Formula  Symmetry  System  Method  Remark  Result  experiment
monoclinic Se  C2/m, no. 12  at 8 GPa  SCAN+rVV10  doubtful: the k-mesh, or the interpolation on it, may be too coarse  mean atomic volume 21.2 A^3/atom  Se (P21/c) at ambient pressure: volume = 30.28 Å³/atom (diffraction)
rhombohedral ZnRu4Hf3  R-3m, no. 166  +1% biaxial strain in the (0001) plane  SevenNet-0 (machine-learned potential)  -  mean atomic volume 16.4 A^3/atom  -
tetragonal Ga5IrLa  P4/mmm, no. 123  on the lattice of LaCoGa5  DFT-PBEsol  -  calculated bandgap 0.00 eV  -
tetragonal AuPt4CrP  P4/mmm, no. 123  -  DFT-HSE06  -  mean atomic volume 15.4 A^3/atom  -
trigonal Ge2Sn4Se5Te  P3m1, no. 156  +3% shear strain between [1-100] and [11-20]  N12  doubtful: the gap is so narrow that the bands may be crossed or inverted  calculated smallest direct gap 0.220 eV  -
MnCo4Al2Cd  Pmmm  -  DFT-r2SCAN  -  magnetic moment per atom 0.79 μB per atom  -
hexagonal Mn4GeC2As  P-6m2, no. 187  -  DFT-r2SCAN  -  mean atomic volume 11.4 A^3/atom  -
tetragonal In3P2As  P-4m2, no. 115  P-4m2 order with 44% unlike pairs  DFT-PBEsol  doubtful: the gap is so narrow that the bands may be inverted  m_e* 0.02 m_e  -